{"compound": "SnZrO3 (tin zirconium oxide)", "space_group": "P4mm, tetragonal", "system": "uniaxial strain ∥ [110]: +1%, transverse dimensions constant", "method": "WC", "calculated smallest direct gap [eV]": 2.080}
{"compound": "Pb6S5Se", "space_group": "C2/m, monoclinic", "system": "under uniaxial strain of +1.6% in the [100] direction", "method": "mBEEF", "calculated smallest direct gap [eV]": 0.831}
{"compound": "Mn4PtPd2Ni3 intermetallic", "space_group": "P4mm, tetragonal", "method": "r2SCAN+SOC", "net magnetization [μB/atom]": 1.89}
{"compound": "BaTiSn2O6 (barium titanium tin oxide)", "space_group": "P4mm, tetragonal", "method": "HSE06 hybrid DFT", "calculated band gap [eV]": 2.48}
{"compound": "Pb2AlNbO6 (lead aluminum niobium oxide)", "space_group": "Fm-3m, cubic", "method": "SevenNet-l3i5 (machine-learned potential)", "remark": "without LO-TO splitting", "top zone-centre optical mode [1/cm]": 782}
{"compound": "anticotunnite dilithium oxide", "system": "under uniaxial strain of +1.5% in the [001] direction", "experimental value": "unstrained Li2O (Fm-3m): band gap 8.0 eV", "method": "r2SCAN0", "calculated band gap [eV]": 8.77}
{"compound": "NiRhAl4 intermetallic", "space_group": "P3m1, trigonal", "method": "r2SCAN meta-GGA", "remark": "doubtful", "DOS near EF (about ±0.2 eV) [states/eV per atom]": 0.404}
{"compound": "Mo3CAs", "space_group": "Cmcm, orthorhombic", "system": "under biaxial strain of +0.5% in the (001) plane", "method": "r2SCAN+SOC", "calculated band gap [eV]": 0.00}
{"compound": "InGa5N3As3", "space_group": "Pmm2, orthorhombic", "method": "DFT (PBEsol)", "lowest q = 0 optical phonon frequency ν_opt (minus sign if imaginary) [1/cm]": 61.31}
{"compound": "Ge4Si3C", "space_group": "R3m, rhombohedral", "system": "under biaxial strain of -1.5% in the (11-20) plane", "method": "r2SCAN meta-GGA", "calculated band gap [eV]": 0.00}
{"compound": "BaRhIrSn2 intermetallic", "space_group": "P4/nmm, tetragonal", "method": "SCAN", "remark": "doubtful: the k-mesh, or the interpolation on it, may be too coarse", "DOS near EF (about ±0.2 eV) [states/eV per atom]": 0.610}
{"compound": "In6Se5", "space_group": "C2/m", "method": "DFT (PBEsol)", "ρ [g cm⁻³]": 6.411, "mean nearest-neighbour (NN) spacing [angstrom]": 2.846, "a-axis length [angstrom]": 6.987, "unit cell dimension b [angstrom]": 12.01, "unit cell dimension c [angstrom]": 7.079, "angle between the a and c axes of the conventional cell [deg]": 109.1}
{"compound": "AgC2N3", "space_group": "Cmcm", "system": "+1% uniaxial strain along [001]", "method": "DFT (PBEsol)", "strain energy [meV/atom]": 0.285, "uniaxial stress σ (positive in tension) [GPa]": 0.519}
{"compound": "W3MoO12", "space_group": "I4mm", "system": "+1.2% uniaxial strain along [100]", "method": "HSE06 hybrid DFT", "volume per atom [Å^3/atom]": 14.0}
{"compound": "MnNi7 intermetallic", "space_group": "Cmmm, orthorhombic", "system": "same cell size and shape as MnPd7", "method": "PBEsol+DMFT", "maximum long-time d-shell magnetic moment in the paramagnetic phase [μ_B]": 4.063, "largest instantaneous d-electron local moment [μ_B]": 4.139}
{"compound": "cubic lead hafnium oxide", "method": "LDA+U", "remark": "doubtful", "hole conductivity effective mass (directional harmonic mean) [mₑ]": 1.596}
{"compound": "Na2CuPS4", "space_group": "I-42m, tetragonal", "method": "DFT (PBEsol)", "volume per atom [Å^3/atom]": 21.4}
{"compound": "carbon dioxide", "space_group": "Pbcn, orthorhombic", "system": "P = 1 GPa", "method": "r2SCAN meta-GGA", "calculated band gap [eV]": 7.27}
{"compound": "Sc2Ge2O5", "space_group": "P-3m1, trigonal", "method": "r2SCAN+rVV10", "remark": "doubtful", "hole conductivity effective mass (directional harmonic mean) [mₑ]": 1.060}
{"compound": "Cs2CdClI3", "space_group": "Immm, orthorhombic", "method": "HSE06 hybrid DFT", "a-axis length [angstrom]": 5.478, "unit cell dimension b [angstrom]": 5.989, "unit cell dimension c [angstrom]": 19.08, "ρ [g cm⁻³]": 4.215, "mean nearest-neighbour (NN) spacing [angstrom]": 3.142}
{"compound": "Pd2AgAuZn", "space_group": "Cmcm", "method": "HSE06 hybrid DFT", "calculated band gap [eV]": 0.00}
{"compound": "Sr2Bi2O7 (strontium bismuth oxide)", "space_group": "C2/m, monoclinic", "method": "SevenNet-0 (machine-learned potential)", "lowest q = 0 optical phonon frequency ν_opt (minus sign if imaginary) [1/cm]": 30.45}
{"compound": "Nb5CrMn6 intermetallic", "space_group": "Immm, orthorhombic", "method": "MACE-MPA-0 (machine-learned potential)", "lowest q = 0 optical phonon frequency ν_opt (minus sign if imaginary) [1/cm]": 102.9}
{"compound": "Sc3In3WO12 (scandium indium tungsten oxide)", "space_group": "R3, rhombohedral", "method": "LAK", "remark": "doubtful: it includes the strain energy of another functional's geometry", "E_form [eV atom⁻¹]": -2.83}
{"compound": "C12H16Cl2AuN4O2", "space_group": "P-1, triclinic", "method": "optPBE-vdW", "remark": "doubtful: it includes the strain energy of another functional's geometry", "E_form [eV atom⁻¹]": -0.20}
{"compound": "C3H12GaN", "space_group": "R3m, rhombohedral", "system": "P = 4 GPa", "method": "DD-r2SCANH", "calculated band gap [eV]": 8.48}
{"compound": "W2IrPtNi2", "space_group": "P4mm", "method": "HSE06 hybrid DFT", "remark": "doubtful", "DOS near EF (about ±0.2 eV) [states/eV per atom]": 0.578}
{"compound": "Fe2NiRhGe8 (iron nickel rhodium germanide)", "space_group": "Immm, orthorhombic", "method": "DFT (PBEsol)", "net magnetization [μB/atom]": 0.12}
{"compound": "Pb6CdSTe6", "space_group": "R3m, rhombohedral", "method": "DFT (PBEsol)", "hole conductivity effective mass (directional harmonic mean) [mₑ]": 0.173}
{"compound": "BaSiO3", "space_group": "R-3m", "system": "-0.75% biaxial strain in the (0001) plane", "method": "TM", "conduction-band effective mass [mₑ]": 0.42}
{"compound": "LaAgSeSO8", "space_group": "P3m1, trigonal", "system": "under biaxial strain of -1.2% in the (0001) plane", "method": "HSE06 hybrid DFT", "lattice strain Δd/d0 of the (0001) planes [%]": 1.147}
{"compound": "CsRbMgFeH6", "space_group": "P3m1, trigonal", "method": "LMBJ", "conduction-band effective mass [mₑ]": 2.59}